DFT results

Calculations on Zn₆S₅Se (P3m1) (-2% biaxial strain parallel to (0001)) with PBE yield a computed band gap of 1.64 eV.
Calculations on InGaS₃ (R3c) (+0.8% biaxial strain parallel to (0001)) with HSE06@PBE (remark: doubtful: the step to a band edge, which was taken from another method's bands, may not hold here) yield a computed band gap of 0.87 eV. When unstrained InGaS3 (P61) is measured, the band gap is 2.73 eV (imaging spectroscopic ellipsometry).
Calculations on TiPtSi (F4̄3m) with GW (G0W0 from PBE) yield a computed band gap of 1.33 eV.
Calculations on Ge3Si (P63mc) with PBEsol yield a computed band gap of 0.30 eV.
Calculations on SrSi2 (Pnma) with HSE06@PBE yield a computed band gap of 0.99 eV. In the lab, SrSi2 (P4132) shows a band gap of 0.04 eV (infrared optical conductivity).
With r²SCAN, we obtain for Ge₃Sn₂C₃ (P3m1) (at 4 GPa) a computed band gap of 0.00 eV.
With HSE06@PBE, we obtain for BaPbZr₂O₆ (Pmm2) (+1% [010] uniaxial strain) a computed band gap of 4.90 eV.
With PW91, we obtain for CaIn (Pm3̄m) (uniaxially strained by +2% along [111], zero transverse strain) a computed band gap of 0.00 eV.
With PBEsol, we obtain for 4H-carborundum (at 7.5 GPa) a computed band gap of 2.13 eV. Measurements on SiC (4H, P63mc) at ambient pressure find a band gap of 3.2 eV (300 K).
With PBE+D4, we obtain for CdZnSSe (P3m1) a computed band gap of 1.16 eV. When Cd0.5Zn0.5S0.5Se0.5 (wurtzite, P63mc) is measured, the band gap is 2.45 eV (film, 300 K, optical transmission).
Calculations on Mo₂RhCoAl₄ (R3̄m) (at 12 GPa) with WC yield a computed band gap of 0.00 eV.
Calculations on Ta2O5 (Pmm2) (+2% biaxial strain in the (100) plane) with PBE yield a computed band gap of 1.91 eV. In experiments on unstrained Ta2O5 (phase not stated), the band gap is 4.0 eV.